Calculated properties

Compound	Space group	experimental value	Method	Result
Ba$_3$Ta$_6$Si$_4$O$_{26}$	P-62m	volume 13.91 Å³/atom (diffraction)	DFT-r2SCAN	average volume per atom 14 Å³/atom
ordered RhIn$_{0.2}$Ga$_{0.8}$	P4/mmm	-	DFT-r2SCAN	degree of current spin polarization (negative when minority-spin dominated) 0.00 %; ħω_p (minimum over directions) 4.62 eV; plasma frequency maximized over polarization directions 4.86 eV; ρ$_{0λ}$ 17.5 10⁻¹⁶ Ω m²; best-axis resistivity scaling figure of merit ρ$_0$ × λ 17.3 10⁻¹⁶ Ω m²; ρλ along the worst axis 17.9 10⁻¹⁶ Ω m²